DFT results

* trigonal tantalum tungsten molybdenum nitride (TaWMo2N4) (space group P-3m1), at a pressure of 3 GPa: r2SCAN-L mean atomic volume 10.2 Å^3/atom
* AuMg4 (space group I4/mmm): HSE06 (remark: doubtful: it relaxed to a cell whose proportions differ from the given one's by over 8%) E_f -0.24 eV per atom
* tetragonal ZrSr2O3F2 (space group P4/nmm): GGA-PBEsol CBM effective mass 0.52 m_0
* tetragonal WRu2Ir intermetallic (space group P4/mmm): GGA-PBEsol θD from elastic constants 472.5 K
* rhombohedral Sn4PN7 (space group R3): optB88-vdW (remark: doubtful: it includes the strain energy of another functional's geometry) E_f 0.24 eV per atom
* RbFeSe2 (space group I-4m2): OFR2 (remark: not the ground state) density of states N(E) averaged over approximately EF ± 0.2 eV 0.693 states/eV per atom, average band velocity magnitude at EF 3.053 10⁵ m/s, spin polarisation in the vicinity of the Fermi level -8.64 %, largest local spin magnetic moment μ_spin 2.180 μ_B [experiment: RbFeSe2 (C2/c): ordered moment = 2.66 μB (for Fe, by neutron diffraction)]
* tetragonal ordered Hf0.5Zr0.5GeO4 (space group I-4m2), +1.6% (100) biaxial strain: HSE06 calculated min. direct gap 6.062 eV
* tetragonal ScYSb2O8 (space group I-4m2): HSE06 calculated band-gap energy 4.26 eV
* Au2ZnGeTe2Se2 (space group P1): GGA-PBEsol mean atomic volume 25.8 Å^3/atom
* cubic strontium zirconium oxide (Sr6ZrO8) (space group Fm-3m), under uniaxial strain of +1.5% in the [111] direction: CAM-B3LYP calculated band-gap energy 8.29 eV
* triclinic rubidium zinc fluoride (Rb3ZnF6) (space group P-1), using the K3ZnF6 cell parameters: r²SCAN lowest q = 0 optical phonon frequency ν_opt (minus sign if imaginary) 54.24 cm^-1
* orthorhombic lutetium orthoaluminate (space group Imma): r²SCAN E_f -3.61 eV per atom